DFT results

formula  space group  system  experiment  functional  remark  result
Hf2Ta3C5  C2/m  on the lattice of Ti2Ta3C5  -  r²SCAN  -  calculated band gap 0.0 eV
ScCu3In2O6  C2/m  -  -  GGA-PBEsol  -  mean electron mass 0.60 electron masses
La2AuGe3Si3  Amm2  under 2 GPa  -  PET-MAD-S 1.6 (machine-learned potential)  -  volume 21 Å³ per atom
AgTaS3  R3c  -  -  MACE-MPA-0 (machine-learned potential)  -  elastic constant C11 73.33 GPa; elastic constant C12 89.14 GPa; elastic constant C13 57.26 GPa; elastic constant C33 90.32 GPa; elastic constant C44 1.62 GPa
ordered Cd0.5Zn0.5Se  P3m1  uniaxially strained by +1.5% along [0001]  -  GGA-PBEsol  -  mean electron mass 0.06 electron masses
NiAs-type CrTe  P63/mmc  -  ordered moment = 2.45 μB (NiAs type, for Cr)  GGA-PBE  -  density of states within about 0.2 eV of the Fermi level 0.532 states/eV per atom; mean Fermi velocity 3.798 10⁵ m/s; spin polarisation near the Fermi level 43.63 %; largest spin moment on one atom 3.620 μB
cubic Cs3AlF6  -  uniaxially strained by +2% along [111]  -  r²SCAN  -  calculated band gap 7.4 eV
epsilon-FeSi  P2_13  -  band gap = 0.07 eV (cubic B20, single crystal, infrared reflectivity)  GGA-PBE  -  calculated band gap 0.1 eV
AlBN2  R3m  under 2.5 GPa  -  LDA  -  mean electronic relative permittivity 4.810; long-wavelength refractive index (mean over directions) 2.193; birefringence (extraordinary less ordinary index) -0.008
ZnB2CSi  Pmn2_1  -  -  GGA-PBEsol  -  longest distance from Si to its first shell of neighbours 2.103 Å
MgZnO2  P3m1  +1.2% biaxial strain in the (0001) plane  -  GGA-PBE  -  strain normal to the (0001) plane -1.293 %
Ti4CN3  C2/m  -  -  GFN1-xTB (tight binding)  without LO-TO splitting  top optical phonon 538 cm⁻¹
TaTi4C5  R-3m  -  -  r²SCAN  -  volume 10 Å³ per atom
sinoite (Si2N2O)  -  uniaxially strained by -2.4% along [100]  unstrained Si2N2O (Cmc21): volume = 11.81 Å³/atom (diffraction)  PET-MAD-S 1.6+D3(BJ) (machine-learned potential)  -  volume 12 Å³ per atom
Zr4CoNi3Si4  Pm  -  -  MACE-MPA-0 (machine-learned potential)  -  lowest optical phonon at the zone centre (negative if imaginary) 100.6 cm⁻¹
ordered LiTa0.5Nb0.5O3  R3  uniaxially strained by -2.25% along [0001]  -  GLLB-SC  -  calculated band gap 6.1 eV
NbMoS2Se2  P3m1  ε_biax = -3.6% in the (0001) plane  -  LDA  -  density of states within about 0.2 eV of the Fermi level 0.492 states/eV per atom
Hg4CdSeTe4  R3m  -  -  r²SCAN+D3(BJ)  -  volume 34 Å³ per atom
InGa3Al2N6  Cm  ε_biax = +0.5% in the (001) plane  -  GGA-PBE  -  lattice constant a 12.03 Å; lattice constant b 3.256 Å; lattice constant c 7.688 Å; density 5.278 g/cm³; mean distance to the nearest neighbour 1.948 Å; shortest distance from In to its first shell of neighbours 2.107 Å
AuCu3-type LaPd3  -  ε_biax = -2% in the (001) plane  -  GGA-PBEsol  without LO-TO splitting  top optical phonon 171 cm⁻¹
InGa2PBi2  I-4m2  -  -  LDA  -  lowest optical phonon at the zone centre (negative if imaginary) 25.13 cm⁻¹
Ga4P3  R-3m  -  -  rev-vdW-DF2  -  volume 18 Å³ per atom
RbKBrI  P4/mmm  +2.4% biaxial strain in the (001) plane  -  PBE0  -  calculated smallest direct gap 5.622 eV
NbAs  I41md  +2% biaxial strain in the (110) plane, other dimensions held  -  GGA-PBEsol  -  mean distance to the nearest neighbour 2.620 Å; shortest distance from Nb to its first shell of neighbours 2.620 Å; longest distance from Nb to its first shell of neighbours 2.665 Å